DFT results

Calculations on Tl5Nb2S4Cl9 (Immm) with r²SCAN+rVV10 yield a calculated density of 5.37 g/cm3, a decomposition energy ΔE_d (compound minus competing phases) of -8 meV per atom and an E_coh of 3.73 eV per atom.
Calculations on AgSbSr (P63/mmc, No. 194) with HSE06 hybrid DFT yield a total magnetic moment per atom of 0.0 μB/atom.
Calculations on AlMnV2Zr2 (Cmcm, No. 63) with r2SCAN meta-GGA yield a total magnetic moment per atom of 0.0 μB/atom.
With r²SCAN+rVV10, we obtain for Na3La5Sb6 (R3) a total magnetic moment per atom of 0.0 μB/atom.
With PBEsol, quasi-harmonic to first order, we obtain for HO8V4 (Pm, No. 6) an orientationally averaged linear TEC α at T = 300 K (GGA-PBEsol) of 8.3 ppm/°C, an average linear thermal expansion coefficient from 300 to 1000 K calculated with PBEsol of 10.3 ppm/°C and a GGA-PBEsol mean Grüneisen coefficient at 300 K of 1.42.
In experiments on B2O3 (P3121), the volume is 9.05 Å³/atom (diffraction). With r2SCAN meta-GGA, we obtain for B2O3 (C2, No. 5) an atomic volume of 12 A^3/atom.
With r2SCAN meta-GGA, we obtain for Mg3V2O5 (C2/m) an E_f of -2.7 eV per atom.
Calculations on I3Li2Rb (P-4m2, No. 115) with r²SCAN+rVV10 yield a computed VBM–CBM gap of 4.5 eV.
When CrPS4 (C2) is measured, the optical gap is 2.0 eV (few-layer flake, absorption edge from linear fit, differential reflectance). With DFT (PBE), we obtain for CrPS4 (C2/m, No. 12) a computed VBM–CBM gap of 0.8 eV.
Calculations on AcC9 (P-3m1, No. 164) with r²SCAN+rVV10 yield a total magnetic moment per atom of 0.0 μB/atom.
Calculations on Fe11NaO16 (Cm, No. 8) with r²SCAN+U yield a calculated density of 4.83 g/cm3 and a decomposition energy ΔE_d (compound minus competing phases) of 31 meV per atom.
Calculations on AsGdNi (P63/mmc, No. 194) with r2SCAN meta-GGA yield a calculated density of 8.67 g/cm3, a decomposition energy ΔE_d (compound minus competing phases) of 27 meV per atom, an E_coh of 4.99 eV per atom and a Fermi-level density of states of 0.35 per eV per atom.
Calculations on CoFeVO4 (Imma) with r2SCAN meta-GGA yield a calculated density of 5.25 g/cm3, a decomposition energy ΔE_d (compound minus competing phases) of -4 meV per atom and an E_coh of 5.55 eV per atom.
Calculations on LiNa2Pd3 (P63/mmc, No. 194) with r2SCAN meta-GGA yield an E_f of -0.3 eV per atom.
Calculations on Li3N4PZn2 (I-42m, No. 121) with r2SCAN meta-GGA yield a calculated density of 4.19 g/cm3 and an E_coh of 3.50 eV per atom.
Calculations on Cs2F5HV2 (Cmcm, No. 63) with r²SCAN+U yield an E_f of -2.6 eV per atom.
Calculations on PH2F3 (Cm) with r²SCAN+D4 yield an E_f of -1.7 eV per atom.
Calculations on LiLuOS (P4/nmm, No. 129) with r²SCAN+rVV10 yield a calculated density of 6.40 g/cm3, a decomposition energy ΔE_d (compound minus competing phases) of 85 meV per atom and an E_coh of 5.68 eV per atom.
With PBEsol, fully quasi-harmonic, we obtain for BeCo2Si (Fm-3m, No. 225) a direction-averaged CLTE (PBEsol, full QHA, T = 300 K) of 9.1 ppm/°C.
With r2SCAN meta-GGA, we obtain for NaSSe2Ti2 (P-3m1, No. 164) a max. atomic moment of 0.67 μB, a saturation magnetisation μ_0M_s of 0.00 T, a spin polarization ratio at the Fermi energy (absolute value) of 0.0 % and an energy of the lowest non-ferromagnetic order relative to the ferromagnetic state of -29.5 meV per magnetic atom.
Calculations on F4HTi (C2/m, No. 12) with r2SCAN meta-GGA yield a max. atomic moment of 0.72 μB, a saturation magnetisation μ_0M_s of 0.15 T and an energy of the lowest non-ferromagnetic order relative to the ferromagnetic state of 0.0 meV per magnetic atom.
Calculations on Cl3ITl4 (Pm, No. 6) with HSE06 hybrid DFT yield a computed VBM–CBM gap of 2.7 eV.
With LAK, we obtain for AlLi6P3 (Imm2, No. 44) an E_f of -0.8 eV per atom.
Calculations on MnO6Ta2 (P-31m, No. 162) with r²SCAN+U yield a max. atomic moment of 4.34 μB, a saturation magnetisation μ_0M_s of 0.00 T and an energy of the lowest non-ferromagnetic order relative to the ferromagnetic state of -4.2 meV per magnetic atom.